Calculated properties

ZrNi$_{2}$Si$_{2}$ (I4/mmm) was studied in DFT (r2SCAN), where its density of states within about 0.2 eV of the Fermi level equals 0.540 states/eV per atom.

Within AM05, Cd2SSe (P-4m2) (-1% uniaxial strain along [001]) is found to have a hole mass (harmonic mean over directions) of 0.203 m_e, an energy relative to the unstrained cell of 0.363 meV/atom and a uniaxial stress, positive in tension of -0.302 GPa.

Within DFT-PBEsol, α-MgH$_{2}$ (P4$_{2}$/mnm) is found to have a lattice constant a of 4.473 Å, a lattice constant c of 3.008 Å, a density of 1.453 g/cm³ and a mean distance to the nearest neighbour of 1.926 Å. Measurements on it find a = 4.517, c = 3.022 Å (rutile, tetragonal, 300 K, synchrotron powder XRD) and a density of 1.45 g/cm³.

B1 NbC (uniaxial strain ε = +2.4% along [110]) was studied in DFT-PBEsol, where its density equals 7.811 g/cm³, its mean distance to the nearest neighbour equals 2.219 Å, its shortest distance from C to its first shell of neighbours equals 2.219 Å, its longest distance from C to its first shell of neighbours equals 2.242 Å and its mean transverse strain equals -0.560 %. When unstrained NbC (B1 (NaCl), Fm-3m) is measured, the density is 7.79 g/cm³.

Within PW91, rocksalt CaS (Fm$\bar{3}$m) (external pressure of 3 GPa) is found to have a hole mass (harmonic mean over directions) of 0.475 m_e.

Pt$_{2}$Ga$_{3}$ (P$\bar{3}$m1) (biaxially strained by +1.5% in the (0001) plane) was studied in DFT-PBEsol, where its lattice constant a equals 4.307 Å, its lattice constant c equals 5.143 Å, its density equals 12.05 g/cm³, its mean distance to the nearest neighbour equals 2.519 Å, its shortest distance from Ga to its first shell of neighbours equals 2.494 Å and its longest distance from Ga to its first shell of neighbours equals 3.088 Å. Experiment gives unstrained Pt2Ga3 (Ni2Al3 type, P-3m1) a = 4.23, c = 5.18 Å (X-ray diffraction).

Within SevenNet-l3i5+D3(BJ) (machine-learned potential), ZnSiN$_{2}$ (R3m) is found to have a lowest optical phonon at the zone centre (negative if imaginary) of 166.2 cm⁻¹.

InTe (Fm$\bar{3}$m) (external pressure of 4 GPa) was studied in PW91, where its theoretical band gap equals 0.00 eV. Experimentally, InTe (I4/mcm) at ambient pressure has a band gap of 0.22 eV (polycrystal, optical absorption).

NiCuGa (P3m1) was studied in PET-OMat-S (machine-learned potential), where its formation energy equals -0.04 eV per atom.

Within PBEsol on HSE06 bands+SOC, ScInGaN$_{3}$ (P3m1) is found to have an electron mobility at 300 K (mean over directions) of 273.5 cm²/(V s), an electron mobility at 300 K (in the basal plane) of 263.3 cm²/(V s), an electron mobility at 300 K (along c) of 294.1 cm²/(V s), a hole mobility at 300 K (mean over directions) of 82.17 cm²/(V s), a hole mobility at 300 K (in the basal plane) of 70.67 cm²/(V s) and a hole mobility at 300 K (along c) of 105.2 cm²/(V s).

cubic antiperovskite Ca$_{3}$NSb (biaxially strained by -3% in the (111) plane) was studied in DFT (r2SCAN), where its volume equals 21.9 Å³ per atom. Experiment gives unstrained Ca3NSb (Pm-3m) a volume of 22.87 Å³/atom (diffraction).

Within GW (G₀W₀@PBE), GaAl$_{2}$As$_{3}$ (P3m1) is found to have a theoretical band gap of 1.86 eV.

InAlN$_{2}$ (R3m) (biaxially strained by +1% in the (0001) plane) was studied in DFT (LDA), where its theoretical smallest direct gap equals 0.902 eV. In the lab, Al0.5In0.5N (alloy, wurtzite, P63mc) shows an optical gap of 2.56 eV (film, sputtered on sapphire, degenerate n-type 10^20-10^21 cm-3, Burstein-Moss shifted).

Within PW91, tetragonal ZrTaGe2 (zirconium tantalum germanide) (P4/mmm) is found to have a density of states within about 0.2 eV of the Fermi level of 0.537 states/eV per atom and a mean Fermi velocity of 4.448 10⁵ m/s.

SrAl$_{4}$ (I4/mmm) was studied in DFT-PBEsol, where its resistivity from phonons at 300 K (in the basal plane) equals 16.45 μΩ cm, its resistivity from phonons at 300 K (along c) equals 48.26 μΩ cm, its electron-phonon coupling constant λ equals 0.340 and its electrons' mean free path at 300 K equals 10.60 nm.

HgTe (F-43m) (at 2 GPa) was studied in DFT-PBEsol, where its bulk modulus equals 52 GPa. As measured, HgTe (zincblende, F-43m) at ambient pressure has a bulk modulus of 43 GPa.

Within Tersoff (force field), 3C-SiC (F-43m) (+2% uniaxial strain along [001]) is found to have an energy relative to the unstrained cell of 3.933 meV/atom and a uniaxial stress, positive in tension of 6.143 GPa.

Within DFT (r2SCAN), CsBr (Fm-3m) (on the lattice of CsCl) is found to have a theoretical band gap of 5.24 eV. In experiments on unstrained CsBr (Pm-3m), the band gap is 7.18 eV.

KYS$_{2}$ (R$\bar{3}$m) was studied in DFT-PBEsol (remark: without LO-TO splitting), where its highest zone-center phonon frequency equals 269 cm⁻¹.

Within GLLB-SC, MgRh$_{2}$O$_{4}$ (Fd$\bar{3}$m) (cell parameters taken from MgAl$_{2}$O$_{4}$) is found to have a mean electron effective mass of 0.71 electron masses.

Within HSE06@PBE, rocksalt BaTe (external pressure of 3 GPa) is found to have a theoretical smallest direct gap of 2.362 eV.

rocksalt BaSe (Fm$\bar{3}$m) (biaxially strained by -0.5% in the (001) plane) was studied in PBEsol on HSE06 bands+SOC (remark: doubtful), where its electron mobility at 300 K (mean over directions) equals 42.21 cm²/(V s), its electron mobility at 300 K (in the strained plane, on average) equals 42.05 cm²/(V s) and its electron mobility at 300 K (normal to the strained plane) equals 42.53 cm²/(V s).

Within PET-OMat-S (machine-learned potential), PbZn$_{2}$S$_{2}$Se (I$\bar{4}$m2) is found to have a lowest optical phonon at the zone centre (negative if imaginary) of 39.80 cm⁻¹.

Within LAK, InGaP$_{2}$ (P3m1) (under uniaxial strain of +3.6% in the [0001] direction, other dimensions fixed) is found to have an energy relative to the unstrained cell of 13.04 meV/atom and a uniaxial stress, positive in tension of 5.037 GPa.